Computed values

We ran DFT-PBEsol on ditungsten carbide [#60] and found that its length of lattice vector a is 4.713 Å, its b is 6.043 Å, its length of lattice vector c is 5.182 Å, its D_calc is 17.09 g/cm3, its mean NN distance is 2.097 Å and its minimum distance from W to any other atom is 2.097 Å. When it is measured, a = 4.719, b = 6.017, c = 5.181 Å (single crystal, single-crystal X-ray diffraction, on the paper's own axes). When W2C (hexagonal close-packed, P63/mmc) is measured, the density is 17.2 g/cm³ (given as specific gravity). We ran DFT-r2SCAN on YLuAl2O6 [#164] and found that its electron effective mass is 0.40 m_0. When GeSb2Se2Te2 [#119] is calculated with PET-OMAD-S (machine-learned potential), the wavenumber of the lowest-lying optical phonon at the Brillouin zone centre (negative if imaginary) is -97.97 cm-1. When YScAlN3 [#156] ((0001) in-plane biaxial strain of +1.5%) is calculated with DFT-PBEsol, the wavenumber of the lowest-lying optical phonon at the Brillouin zone centre (negative if imaginary) is 143.9 cm-1.